Computed values

C1 Hf2 In1 Ta1 (P4/mmm) was studied in r²SCAN, where its crystallographic density Dx equals 12.54 g cm⁻³, its average nearest-neighbor distance ⟨dNN⟩ equals 2.377 Å, its unit cell dimension a equals 4.579 Å, its c equals 4.199 Å and its average distance from the Ta site to its 2 nearest neighbors equals 2.099 Å.
Measurements on Al1 Ir1 (Pm-3m) find a formation enthalpy of -185.5 kJ/mol (powder, direct synthesis calorimetry). Al1 Ir1 (P3m1) was studied in rSCAN, where its heat of formation equals -0.44 eV/atom.